Simulation summary

According to DFT (r2SCAN), antifluorite sodium telluride has a volumetric mass density of 2.99 g/cm^3, a formation energy ΔEcp relative to the most competing phases of -217 meV/atom and an E_coh per atom of 2.60 eV per atom. In experiments on it, the density is 2.9 g/cm³ and the cohesive energy is 2.52 eV per atom (heats of formation). At the DFT (r2SCAN) level, Sr3Fe2RuO9 (P4/mmm) shows a largest site-resolved magnetic moment of 3.30 μB, a saturation magnetic polarisation Js of 0.72 T, a magnitude of the spin polarisation of the Fermi-level density of states of 22 % and an energy change from FM to the most stable non-FM ordering of 11 meV per magnetic atom. According to DFT (r2SCAN), potassium tricyanomethanide (P-1) has a volume per atom of 17.9 Å^3/atom. At the DFT (r2SCAN) level, Sc4N2S3 (C2/m) (remark: without LO-TO splitting) shows a highest optical phonon frequency at Γ of 733 1/cm. According to DFT (r2SCAN), Zr3Si2 (P4/mbm) has a net spin moment of 0.00 μB/atom. At the r2SCAN+U level, TiFeSbO6 (P4_2nm) shows a net spin moment of 0.00 μB/atom. At the DFT (r2SCAN) level, Sn2SrN2 (P-3m1) shows a calculated minimum vertical gap between the valence and conduction bands of 1.35 eV. According to a fit to the RPA's screening (on r2SCAN's bands), lithium aluminate (P4_12_12) has an inverse range of the dielectric screening of 1.36 Å⁻¹. According to r2SCAN+rVV10, CrOF (I4/m) has a largest site-resolved magnetic moment of 2.38 μB, a saturation magnetic polarisation Js of 0.93 T and an energy change from FM to the most stable non-FM ordering of 3 meV per magnetic atom. According to DFT (r2SCAN), Be3FeMn2 (P-3m1) has a volumetric mass density of 5.44 g/cm^3, a formation energy ΔEcp relative to the most competing phases of 53 meV/atom, an E_coh per atom of 3.88 eV per atom and a density of states at the Fermi level of 0.31 per eV per atom. According to DFT (r2SCAN), Na2S2O6 (Fdd2) has a volume per atom of 17.1 Å^3/atom. At the r2SCAN+rVV10 level, PdBaCl6 (R-3m) shows a net spin moment of 0.00 μB/atom. At the DFT (PBE) level, neodymium oxyselenide (P-3m1) shows a volumetric mass density of 6.70 g/cm^3 and a formation energy ΔEcp relative to the most competing phases of -102 meV/atom. At the hybrid DFT (HSE06) level, double perovskite TaLa2LiO6 shows a formation energy of -3.23 eV per atom. According to DFT (r2SCAN), Rh4NaSbAs2 (P4/mmm) has a volume per atom of 17.7 Å^3/atom. At the DFT (PBE) level, Sn2Pd4ZrTm (R-3m) shows a formation energy of -0.81 eV per atom. At the DFT (r2SCAN) level, MnCuLiSe2 (I-4) shows a largest site-resolved magnetic moment of 4.18 μB, a saturation magnetic polarisation Js of 0.00 T and an energy change from FM to the most stable non-FM ordering of -97 meV per magnetic atom. According to r2SCANh, Zn2Ti3O8 (P4332) has a volume per atom of 11.2 Å^3/atom. At the DFT (r2SCAN) level, rubidium phosphide (Fm-3m) shows a net spin moment of 0.00 μB/atom. At the PBE against the same mixture level, TiCoB (P-62m) (compare: mixture) shows a formation energy from competing phases (GGA-PBE) of -50 meV/atom. According to r2SCANh, CuCaN (P4_2/mmc) has a net spin moment of 0.00 μB/atom. According to hybrid DFT (HSE06), Na2WTcO6 (P21/c) has a HSE06 band gap of 1.21 eV. At the DFT (r2SCAN) level, Be3Fe (P3m1) shows a modulus of rigidity of 141 GPa and a Young's modulus E of 308 GPa. At the DFT (r2SCAN) level, YEuON (P4/mmm) shows a volumetric mass density of 7.36 g/cm^3, a formation energy ΔEcp relative to the most competing phases of 12 meV/atom, an E_coh per atom of 5.97 eV per atom and a density of states at the Fermi level of 0.37 per eV per atom. At the DFT (r2SCAN) level, Mn3As2 (F-43m) shows a formation energy of -0.36 eV per atom. At the r2SCAN+rVV10 level, Te4Se5 (P1) shows a volume per atom of 29.9 Å^3/atom. At the DFT (r2SCAN) level, NbBe2N3 (P-3m1) shows a volume per atom of 9.2 Å^3/atom. At the r2SCAN+rVV10 level, GaTeI (P3m1) shows a volumetric mass density of 5.16 g/cm^3, a formation energy ΔEcp relative to the most competing phases of 19 meV/atom and an E_coh per atom of 2.80 eV per atom. In experiments on GaTeI (phase not stated), the density is 4.75 g/cm³. According to r2SCAN+U, MoO(PO4) (P4/n) has a volume per atom of 11.7 Å^3/atom. In experiments on MoO(PO4) (Cc), the volume is 12.23 Å³/atom (300 K, diffraction). According to an independent-particle absorption spectrum (r2SCAN, shifted to HSE06's gap), GaLuO3 (P6_3/mmc) (gap: HSE06, wavelength: 589, thickness: 500) has a calculated absorption onset offset E_onset − Eg of 0.36 eV, a spread of the absorption onset energy E_onset between polarisations of 0.04 eV, an α(589 nm) of 0.00 per μm, a photovoltaic efficiency limit for an absorber thickness of 500 nm of 0.0 %, a refractive index at a wavelength of 589 nm of 1.96 and a birefringence value (Δn) at λ = 589 nm of 0.025. According to DFT (r2SCAN), CaH2B2O5 (I-42m) has a volume per atom of 9.3 Å^3/atom. At the DFT (r2SCAN) level, GaCo2MnTi2 (R-3m) shows a volume per atom of 13.5 Å^3/atom.